First-principles data

| formula | symmetry | case | theory | remark | result | measured |
|---|---|---|---|---|---|---|
| CdSnF6 | R-3 | - | r2SCAN+rVV10 | - | density 5.06 g/cm³; energy above competing phases -58 meV/atom; cohesive energy 3.94 eV/atom | - |
| Sc4BiS2 | Cmcm | - | r2SCAN+rVV10 | - | density 5.21 g/cm³; energy above competing phases 10 meV/atom; cohesive energy 5.17 eV/atom; states at Fermi level 0.37 per eV per atom | - |
| DyCu2Ge2 | I4/mmm | (001) facet | r2SCAN | - | adsorption energy of whole H2 in r2SCAN -0.24 eV | - |
| Cu7Au | Fm-3m | (331) facet | r2SCAN | - | surface energy 1.60 J/m² | - |
| La5Mo2O12 | C2/m | neutral O vacancy, O-rich chemical potentials | r2SCAN | - | formation energy 5.30 eV | - |
| La2Te2S | Cmc2_1 | - | r2SCAN+rVV10 | - | shear modulus 21 GPa; Young's modulus 56 GPa | - |
| CrTi2O6 | P-1 | - | r2SCAN+U | - | formation energy -2.82 eV per atom | - |
| Ag2Au2Zn | C2/m | - | r2SCAN | - | magnetic moment 0.00 μB per atom | - |
| YMoN2 | Pnma | isolated He solute atom | r2SCAN | - | heat of solution of He on N's site 2.80 eV; heat of solution of He on N's site at saturation 2.80 eV; change of volume by one atom of He on N's site 2.7 Å³ | - |
| SrPrCuSe3 | Pnma | - | r2SCAN+rVV10 | - | bulk modulus 51 GPa | - |
| Zr3Ga | Pm-3m | - | PBEsol | - | formation energy -0.38 eV per atom | - |
| Zn2Mn3O8 | C2/m | - | r2SCAN | - | calculated least direct gap 1.93 eV | - |
| Zr3InC | Pm-3m | - | r2SCAN | - | magnetic moment 0.00 μB per atom | - |
| rock-salt HfC | Fm-3m | - | r2SCAN+rVV10 | - | shear modulus 198 GPa; Young's modulus 470 GPa | shear modulus 179 GPa (rock salt), Young's modulus 464 GPa |
| CdIr2O6 | P-31m | face: (0 0 1) | r2SCAN, with faces that a learned potential relaxed and DFT didn't | - | formation energy of a 5 nm particle, from slabs that a learned potential relaxed and DFT didn't -0.781 eV per atom | - |
| Sr3Fe2O7 | I4/mmm | - | r2SCAN+U | the magnetic order is undecided | magnetic moment 0.67 μB per atom | - |
| ZrOsAs | F-43m | - | r2SCAN | - | formation energy -0.43 eV per atom | - |
| Ca2TmGaSe5 | Cmc2_1 | - | r2SCAN+rVV10 | - | formation energy -1.81 eV per atom | - |
| Y2Si3O3N4 | P2_1 | - | an estimate of Ce³⁺'s light (PBEsol ΔSCF and a learned potential's force constants, scaled to measurement) | - | estimated energy of Ce³⁺'s 5d-4f emission 2.77 eV | - |
| CsAlBr4 | Pnma | - | r2SCAN+rVV10 | - | formation energy -1.63 eV per atom | - |
| ordered In0.75Al0.25N | Cm | interstitial Ni atom | r2SCAN | - | volume that one added Ni atom takes up 14.9 Å³; change of the cell's net moment with one Ni atom added 0.07 μB | - |
| K2Ga4O7 | P-31m | neutral O vacancy, O-rich chemical potentials | r2SCAN+rVV10 | - | formation energy 4.96 eV | - |
| ScTe2 | Immm | (114) facet | r2SCAN+rVV10 | - | surface energy 0.50 J/m² | - |
| Ti8GeO3(CO3)15 | P1 | - | r2SCANh | - | volume 11.8 Å³ per atom | - |